Calculated properties

tetragonal Ba$_{3}$HfTi$_{2}$O$_{9}$ (space group P4mm), -3% strain applied along the [001] axis | DFT (PBE) | volume per atom 14 A^3/atom
cubic VSi (space group F$\bar{4}$3m) | DFT (PBE) | net magnetization 0.3 μB per atom
IrS2 (space group Pa-3) | r2SCAN meta-GGA (remark: doubtful: it includes the strain energy of another functional's geometry) | relative total energy (Pnma phase taken as zero) 119.0 meV/atom
Tl3Cr2SbO6 (space group C2/m) | PBE+U | length of lattice vector a 5.473 Å | unit-cell edge length b 9.473 Å | c-axis length 7.748 Å | conventional-cell β 103.6 deg
ordered SnSe$_{1.5}$Te$_{0.5}$, 2D sheet, with the lattice vectors of Pt$_{2}$Se$_{3}$Te | vdW-DF2 | density of states within about 0.2 eV of the Fermi energy 0.236 states/eV per atom
fcc Ir (space group Fm-3m) | r2SCAN meta-GGA | density of states within about 0.2 eV of the Fermi energy 0.893 states/eV per atom | average v$_{F}$ 8.037 10⁵ m/s | melting point 2334 K [experiment: melting point 2720 K (temperature on IPTS-68 scale)]
orthorhombic ordered Ga$_{0.6}$Al$_{0.4}$As (space group Imm2) | rSCAN | directional harmonic mean hole mass ⟨1/m$_{h}$*⟩⁻¹ 0.178 m_e
monoclinic ordered Sn$_{0.25}$Ge$_{0.75}$Se$_{0.5}$Te$_{0.5}$ (space group Pm) | r2SCAN+rVV10 | softest optical mode frequency at q = 0 (negative if unstable) 24.63 1/cm
SnZnO2 (space group P4mm), at 2 GPa | r2SCAN+D3(BJ) | volume per atom 15 A^3/atom
tetragonal Ti$_{5}$C$_{2}$N$_{3}$ (space group I4/mmm) | PET-MAD-S 1.6 (machine-learned potential) | volume per atom 10 A^3/atom
trigonal ordered GeS$_{0.8}$Se$_{1.2}$ (space group P$\bar{3}$m1) | rev-vdW-DF2 | volume per atom 22 A^3/atom
cubic Au$_{3}$Ga (space group Pm$\bar{3}$m) | DFT (PBEsol) | E$_{f}$ -0.1 eV per atom
tetragonal ordered CuGa$_{1.5}$Al$_{1.5}$ (space group P$\bar{4}$m2) | PET-MAD-S 1.6 (machine-learned potential) | volume per atom 15 A^3/atom
orthorhombic ordered Ba$_{0.5}$Sr$_{0.5}$ZrO$_{3}$ (space group Cmmm) | DFT (PBEsol) | relative total energy (Amm2 phase taken as zero) -4.58 meV/atom
calcite-type NiCO$_{3}$, +1% biaxial strain in (0001), no Poisson relaxation | mBJ | net magnetization 0.0 μB per atom
HfO2 (space group P42/nmc) | PET-MAD-S 1.6+D3(BJ) (machine-learned potential) (remark: without LO-TO splitting) | highest-frequency Γ mode without LO–TO splitting 690 1/cm [experiment: HfO2 (P21/c): highest zone-centre phonon 773 cm⁻¹ (Raman scattering)]